{"formula": "monoclinic As2TeSe2", "sg": "P21/c", "expt.": "As2TeSe2 (amorphous): optical gap = 1.0 eV (298 K, photon energy where absorption coefficient is about 8 cm-1, optical transmission)", "xc": "hybrid DFT (HSE06)", "theoretical VBM–CBM gap [eV]": 1.6}
{"formula": "AlSb", "sg": "F-43m", "xc": "the study of doping limits (r2SCAN+rVV10, against HSE06's band edges)", "p-type pinning energy relative to the VBM [eV]": -0.57, "E_CBM − E_pin for n-type doping [eV]": -0.01}
{"formula": "orthorhombic SrMgH4", "sg": "Cmc21", "xc": "DFT (r2SCAN)", "E_b (hydrogenic acceptor) [meV]": 121.39, "effective Bohr radius of a hydrogenic acceptor [Å]": 5.1, "E_b (hydrogenic donor) [meV]": 128.00, "orbit radius of a donor electron in the hydrogenic model [Å]": 4.8, "effective static dielectric constant seen by a point charge": 12.0}
{"formula": "tetragonal CsLiMoO4", "sg": "I-4", "xc": "DFT (r2SCAN)", "volume [Å3/atom]": 20}
{"formula": "monoclinic TlAlS2", "sg": "C2/m", "xc": "hybrid DFT (HSE06)", "volume [Å3/atom]": 28}
{"formula": "monoclinic NaY2GaSe4", "sg": "C2/m", "xc": "r2SCAN+rVV10", "net spin moment [μB per atom]": 0.0}
{"formula": "tetragonal Eu2Cu4As5", "sg": "I4/mmm", "xc": "DFT (r2SCAN)", "maximum on-site magnetic moment [μB]": 6.67, "magnetisation μ_0M [T]": 0.00, "absolute DOS spin polarization at E_F [%]": 0.0, "energy change from FM to the most stable non-FM ordering [meV per magnetic atom]": -22}
{"formula": "trigonal ScCuZnP2", "sg": "P3m1", "xc": "hybrid DFT (HSE06)", "theoretical min. direct gap [eV]": 1.07}
{"formula": "rhombohedral CsNaBC3(0001) slab", "sg": "R-3m", "case": "differently terminated", "xc": "r2SCAN+rVV10", "surface energy γ [J/m2]": 0.1}
{"formula": "V3WB4", "sg": "Amm2", "xc": "DFT (r2SCAN)", "volume [Å3/atom]": 9}
{"formula": "monoclinic PbBr3", "sg": "P21/c", "xc": "r2SCAN+rVV10", "ΔH_f [eV per atom]": -0.7}
{"formula": "T2-W5SiB2", "case": "interstitial H", "xc": "DFT (r2SCAN)", "binding energy for single-H insertion [eV]": -0.65, "partial atomic volume of a single added H atom [Å^3]": 2.1, "H-induced change in net cell magnetic moment (one atom added) [μB]": 0.00}
{"formula": "tetragonal SrAgSb", "sg": "P4/nmm", "expt.": "SrAgSb (P63/mmc): volume = 27.93 Å³/atom (diffraction)", "xc": "r2SCAN+rVV10", "volume [Å3/atom]": 28}
{"formula": "In2O3: In2O3 with 2 Sn added and 3 In removed, in charge state −1, structure fdb4d9", "xc": "PBEsol", "E − E_initial [eV]": -0.27}
{"formula": "monoclinic Pt7AuO16", "sg": "C2/m", "xc": "hybrid DFT (HSE06)", "maximum on-site magnetic moment [μB]": 0.37, "magnetisation μ_0M [T]": 0.05, "energy change from FM to the most stable non-FM ordering [meV per magnetic atom]": 1}
{"formula": "hexagonal YBeGe(10-13) slab", "sg": "P63/mmc", "xc": "r2SCAN+rVV10", "surface energy γ [J/m2]": 1.8}
{"formula": "Si: the Si(001) surface with 1 C, 1 Si, 1 Sn and 2 H added, structure 854b0e", "xc": "DFT (r2SCAN)", "E − E_initial [eV]": -2.60}
{"formula": "cubic LaPt3B(111) slab", "sg": "Pm-3m", "xc": "r2SCAN+rVV10", "surface energy γ [J/m2]": 0.9}
{"formula": "rhombohedral CaMgSn2O6", "sg": "R3", "xc": "r2SCAN+rVV10", "ΔH_f [eV per atom]": -2.4}
{"formula": "trigonal ZnInIO6", "sg": "P321", "xc": "HSE06+D3", "theoretical min. direct gap [eV]": 3.28, "D_calc [g/cm3]": 6.41, "energy above the convex hull of competing phases [meV per atom]": 33}
{"formula": "LiCu2I3", "sg": "Imm2", "xc": "r2SCAN+rVV10", "volume [Å3/atom]": 28}
{"formula": "ScZnAsO", "sg": "R-3m", "xc": "HSE06+D3", "ΔH_f [eV per atom]": -1.8}
{"formula": "SrZrO3", "sg": "Pnma", "case": "interstitial O", "xc": "DFT (r2SCAN)", "binding energy for single-O insertion [eV]": -0.78, "partial atomic volume of a single added O atom [Å^3]": 7.0, "O-induced change in net cell magnetic moment (one atom added) [μB]": 0.00}
{"formula": "Mo4TcP5", "sg": "P-6m2", "xc": "DFT (PBEsol)", "D_calc [g/cm3]": 7.53, "density of states at the Fermi level [per eV per atom]": 0.41}
{"formula": "Th2TlC2Te2", "sg": "C2/m", "xc": "r2SCAN+rVV10", "volume [Å3/atom]": 26}
{"formula": "1:1:1 Br/H/OLi-terminated 3C-SiC(111) (Si face, −0.5% strain)", "xc": "DFT (PBEsol)", "energy change upon grafting [eV per site]": -0.869}
{"formula": "monoclinic BaMgZnCl6", "sg": "Pc", "xc": "r2SCAN+rVV10", "D_calc [g/cm3]": 3.16, "energy above the convex hull of competing phases [meV per atom]": 48, "E_coh [eV per atom]": 3.69}
{"formula": "1T-NbS2", "expt.": "NbS2 (rhombohedral, R3m): density = 4.4 g/cm³ (298 K)", "xc": "optB86b-vdW", "D_calc [g/cm3]": 4.57, "energy above the convex hull of competing phases [meV per atom]": 32, "density of states at the Fermi level [per eV per atom]": 0.59}
{"formula": "rhombohedral YCl", "sg": "R-3m", "xc": "r2SCAN+rVV10", "ΔH_f [eV per atom]": -1.8}
{"formula": "cubic TlTe", "sg": "Fm-3m", "expt.": "TlTe (I4/mcm): formation enthalpy = -45 kJ/mol (at 298 K, by electromotive force measurements)", "xc": "DFT (PBE)", "ΔH_f [eV per atom]": -0.2}
{"formula": "BaSr4O5", "sg": "I4/m", "xc": "DFT (r2SCAN)", "volume [Å3/atom]": 18}
{"formula": "Al2O3: the α-Al2O3(0001) surface with 1 O and 3 H added, structure f67b8b", "xc": "PBEsol", "E − E_initial [eV]": -1.10}